At the DFT-PBEsol level, Ag$_{7}$Ni$_{2}$Sn$_{2}$Sb in P-3m1 (at p = 12 GPa) shows an a-axis length of 4.444 Å, a unit-cell edge length c of 10.98 Å, a ρ of 10.89 g cm⁻³ and a ⟨d$_{NN}$⟩ of 2.686 Å.
According to DFT-r2SCAN, Pb3Si13 in R3m (at 4 GPa) has an a-axis length of 3.953 Å, a unit-cell edge length c of 78.46 Å, a ρ of 4.628 g cm⁻³, a ⟨d$_{NN}$⟩ of 2.368 Å, a d$_{min}$(Si–first shell) of 2.300 Å and a d$_{max}$ from Si to its first coordination shell of 2.612 Å.
According to DFT-r2SCAN, Ta$_{4}$W$_{5}$ in I4/mmm has an a-axis length of 9.676 Å, a unit-cell edge length c of 3.208 Å, a ρ of 18.16 g cm⁻³ and a ⟨d$_{NN}$⟩ of 2.758 Å.
According to rev-vdW-DF2, Ac$_{2}$SiI$_{2}$ in P-3m1 (biaxially strained by +1% in the (0001) plane) has an a-axis length of 4.671 Å, a unit-cell edge length c of 10.91 Å, a ρ of 5.930 g cm⁻³, a ⟨d$_{NN}$⟩ of 3.282 Å, a d$_{min}$(Ac–first shell) of 3.192 Å and a d$_{max}$ from Ac to its first coordination shell of 3.417 Å.
According to DFT-PBEsol, GaBi in P2/m has an a-axis length of 3.294 Å, a lattice constant b of 4.582 Å, a unit-cell edge length c of 3.337 Å, a ρ of 9.189 g cm⁻³, a ⟨d$_{NN}$⟩ of 3.274 Å and a conventional unit cell angle β of 90.25 degrees.
According to DFT-PBEsol, ScTi$_{2}$Cr$_{3}$ in P4/mmm (biaxially strained by +1.2% in the (001) plane) (remark: doubtful) has an a-axis length of 3.125 Å, a unit-cell edge length c of 9.342 Å, a ρ of 5.399 g cm⁻³, a ⟨d$_{NN}$⟩ of 2.671 Å, a d$_{min}$(Cr–first shell) of 2.623 Å and a d$_{max}$ from Cr to its first coordination shell of 3.125 Å.
At the DFT-r2SCAN level, Ti$_{3}$Sn$_{2}$N$_{5}$ in C2/m shows an a-axis length of 12.27 Å, a lattice constant b of 3.095 Å, a unit-cell edge length c of 7.774 Å, a ρ of 5.992 g cm⁻³, a ⟨d$_{NN}$⟩ of 2.022 Å and a conventional unit cell angle β of 122.1 degrees.
At the DFT-r2SCAN level, CoNiPt2 in P-6m2 shows an a-axis length of 2.703 Å, a unit-cell edge length c of 16.89 Å, a ρ of 15.78 g cm⁻³ and a ⟨d$_{NN}$⟩ of 2.613 Å.
At the DFT-PBEsol level, UCo$_{2}$Si$_{2}$ in Fmmm shows an a-axis length of 5.418 Å, a lattice constant b of 5.423 Å, a unit-cell edge length c of 9.481 Å, a ρ of 9.824 g cm⁻³ and a ⟨d$_{NN}$⟩ of 2.399 Å.
At the DFT-r2SCAN level, Ag3Al5 in Cm (-2% biaxial strain in the (001) plane) shows an a-axis length of 17.55 Å, a lattice constant b of 2.864 Å, a unit-cell edge length c of 5.112 Å, a ρ of 5.955 g cm⁻³, a ⟨d$_{NN}$⟩ of 2.711 Å and a d$_{min}$(Ag–first shell) of 2.687 Å.
According to DFT-PBEsol, Nb$_{2}$InC MAX phase has an a-axis length of 3.158 Å, a unit-cell edge length c of 14.33 Å, a ρ of 8.389 g cm⁻³ and a ⟨d$_{NN}$⟩ of 2.383 Å. In experiments on it, a = 3.172, c = 14.37 Å (powder) and the density is 8.3 g/cm³ (theoretical density from lattice parameters).
According to DFT-PBEsol, Fe$_{3}$Ir$_{3}$Co$_{8}$ in Cmmm has an a-axis length of 3.602 Å, a lattice constant b of 24.82 Å, a unit-cell edge length c of 3.570 Å, a ρ of 12.65 g cm⁻³, a ⟨d$_{NN}$⟩ of 2.466 Å and a d$_{min}$(Ir–first shell) of 2.529 Å.
At the DFT-r2SCAN level, Ga$_{2}$AlP$_{3}$ in Cm (biaxially strained by -1% in the (010) plane) shows an a-axis length of 14.18 Å, a lattice constant b of 3.872 Å, a unit-cell edge length c of 9.107 Å, a ρ of 3.582 g cm⁻³, a ⟨d$_{NN}$⟩ of 2.346 Å and a d$_{min}$(Al–first shell) of 2.344 Å.
According to DFT-r2SCAN, ordered PbS$_{0.25}$Se$_{0.75}$ in C2/m has an a-axis length of 14.37 Å, a lattice constant b of 4.333 Å, a unit-cell edge length c of 7.503 Å, a ρ of 7.923 g cm⁻³, a ⟨d$_{NN}$⟩ of 3.038 Å and a conventional unit cell angle β of 100.0 degrees.
At the DFT-r2SCAN level, HfZrMo4O16 in C2 (-0.5% biaxial strain in the (001) plane) shows an a-axis length of 11.44 Å, a lattice constant b of 7.817 Å, a unit-cell edge length c of 7.455 Å, a ρ of 5.339 g cm⁻³, a ⟨d$_{NN}$⟩ of 1.829 Å and a d$_{min}$(Hf–first shell) of 2.097 Å.
At the DFT-r2SCAN level, Sr$_{2}$Pt$_{4}$Ga$_{3}$Al in P-4m2 (uniaxially strained by +1% along [001]) shows an a-axis length of 4.221 Å, a unit-cell edge length c of 10.98 Å, a ρ of 10.11 g cm⁻³, a ⟨d$_{NN}$⟩ of 2.692 Å, a d$_{min}$(Al–first shell) of 2.552 Å and a d$_{max}$ from Al to its first coordination shell of 2.552 Å.
According to DFT-r2SCAN, pyrite-type GeN2 in Pa-3 has an a-axis length of 4.683 Å, a ρ of 6.509 g cm⁻³, a ⟨d$_{NN}$⟩ of 1.641 Å, a d$_{min}$(N–first shell) of 1.456 Å and a d$_{max}$ from N to its first coordination shell of 1.456 Å. When GeN2 (Pa-3) is measured, a = 4.67 Å.
At the HSE06+D3 level, SnSc6Te10 in R-3m (+3% biaxial strain in the (0001) plane) shows an a-axis length of 4.287 Å, a unit-cell edge length c of 101.8 Å, a ρ of 5.119 g cm⁻³, a ⟨d$_{NN}$⟩ of 2.929 Å, a d$_{min}$(Sn–first shell) of 3.134 Å and a d$_{max}$ from Sn to its first coordination shell of 3.134 Å.
At the DFT-r2SCAN level, CaYPd$_{4}$Si$_{2}$P$_{2}$ in P4mm shows an a-axis length of 4.104 Å, a unit-cell edge length c of 9.976 Å, a ρ of 6.648 g cm⁻³, a ⟨d$_{NN}$⟩ of 2.484 Å, a d$_{min}$(Ca–first shell) of 3.079 Å and a d$_{max}$ from Ca to its first coordination shell of 3.257 Å.
According to DFT-r2SCAN, ordered Si$_{0.5}$Sn$_{0.5}$ in I-4m2 has an a-axis length of 5.318 Å, a unit-cell edge length c of 3.049 Å, a ρ of 5.654 g cm⁻³ and a ⟨d$_{NN}$⟩ of 2.766 Å.
At the r²SCAN+D3(BJ) level, Mo$_{2}$WVSe$_{5}$Te$_{3}$ in Pm (at p = 3 GPa) shows an a-axis length of 5.810 Å, a lattice constant b of 3.354 Å, a unit-cell edge length c of 12.94 Å, a ρ of 7.928 g cm⁻³, a ⟨d$_{NN}$⟩ of 2.539 Å and a d$_{min}$(V–first shell) of 2.456 Å.
According to DFT-r2SCAN, CaAg$_{2}$ in Imma (biaxially strained by -1% in the (001) plane) has an a-axis length of 4.635 Å, a lattice constant b of 7.220 Å, a unit-cell edge length c of 8.211 Å, a ρ of 6.184 g cm⁻³, a ⟨d$_{NN}$⟩ of 2.899 Å and a d$_{min}$(Ca–first shell) of 3.220 Å. In experiments on CaAg2 (Imma), a = 4.68, b = 7.26, c = 8.14 Å (diffraction, on the paper's own axes).
At the DFT-r2SCAN level, InAl$_{2}$C in P6$_{3}$/mmc (at p = 4 GPa) shows an a-axis length of 3.094 Å, a unit-cell edge length c of 13.75 Å, a ρ of 5.270 g cm⁻³, a ⟨d$_{NN}$⟩ of 2.294 Å, a d$_{min}$(Al–first shell) of 2.058 Å and a d$_{max}$ from Al to its first coordination shell of 2.058 Å.
At the DFT-r2SCAN level, RhFeNi$_{2}$O$_{6}$ in R3 (R3 ordering, 100% unlike pairs) shows an a-axis length of 4.988 Å, a unit-cell edge length c of 13.56 Å, a ρ of 6.346 g cm⁻³ and a ⟨d$_{NN}$⟩ of 1.947 Å.